Simulation summary

We ran PBEsol on TaNbSi₂P₂ (Pm) (remark: doubtful: the cell's symmetry or starting geometry may have kept it from a lower structure) and found that its shear modulus (Hill average) is 60.22 GPa and its Young's modulus (Hill average) is 158.5 GPa.
When Si (C2/m) is calculated with Tersoff (force field) (remark: without LO-TO splitting), the highest zone-center phonon is 552 cm⁻¹. As measured, Si (Fd-3m) has a highest zone-centre phonon of 520 cm⁻¹ (Raman scattering).
When HfZrTi₆Ge₄ (Amm2) is calculated with SCAN, the density of states within about 0.4 eV of the Fermi level is 0.926 states/eV per atom.
We ran SevenNet-0 (machine-learned potential) on BeCu2GeS4 (Aem2) and found that its bulk modulus is 73 GPa.
We ran LDA on Cs₂MnF₄ (I4/mmm) (remark: not the ground state; doubtful) and found that its electron effective mass is 2.35 electron masses.
We ran LDA on CsBe₄Sb₃ (P4/mmm) and found that its formation energy is 0.03 eV per atom.
We ran LDA on RuNi₃SiGe (P6̄m2) and found that its density of states within about 0.2 eV of the Fermi level is 0.591 states/eV per atom.
We ran HSE06 on Ga₂Al₂NAs₃ (P4̄m2) (using the In₂Al₂NAs₃ cell parameters) and found that its theoretical smallest direct gap is 0.746 eV.
We ran PBEsol on V₄Ru₈Ga₃Si (Pmmm) (uniaxial strain ε = -3% along [010]) and found that its theoretical band gap is 0.00 eV.
We ran PET-OMat-S (machine-learned potential) on Mn₆PtPd (Fm3̄m) (remark: without LO-TO splitting) and found that its highest zone-center phonon is 240 cm⁻¹.
We ran revTPSS on Ti4AuAsN2 (P-6m2) and found that its density of states within about 0.2 eV of the Fermi level is 0.459 states/eV per atom.
We ran PBEsol on delafossite YCuO2 (R-3m) (+3% biaxial strain in the (0001) plane) and found that its hole mass (harmonic mean over directions) is 1.594 m_e, its energy relative to the unstrained cell is 14.71 meV/atom and its mean in-plane stress, positive in tension is 5.413 GPa.
When Mn3Co (Immm) is calculated with r2SCAN, the volume is 13.8 Å³ per atom.
We ran r2SCAN on Hf₅Ir₄Pd (P4/mmm) and found that its density is 16.93 g/cm³, its mean distance to the nearest neighbour is 2.828 Å, its lattice constant a is 3.097 Å, its lattice constant c is 18.08 Å and its mean distance from the Hf site to its 12 nearest neighbours is 2.925 Å.
When CuGaO2 (Pna21) (-1.6% uniaxial strain along [001]) is calculated with PET-OMat-S (machine-learned potential), the volume is 12.3 Å³ per atom. In experiments on unstrained CuGaO2 (Pna21), the volume is 11.90 Å³/atom (293 K, diffraction).
We ran rev-vdW-DF2 on PtIrGeSi (Pm) and found that its volume is 15.6 Å³ per atom.